Calculations on antifluorite Na2Se (Fm-3m) (+1% uniaxial strain along [001]) with DFT (LDA) yield a cell volume per atom of 24.7 Å³/atom. Measurements on unstrained Na2Se (Fm-3m) find a volume of 26.31 Å³/atom (diffraction).

Calculations on scotlandite (PbSO3) with DFT (LDA) yield a formation energy of -1.69 eV per atom. In the lab, PbSO3 (phase not stated) shows a formation enthalpy of -669.9 kJ/mol, or -1.389 eV/atom (298 K).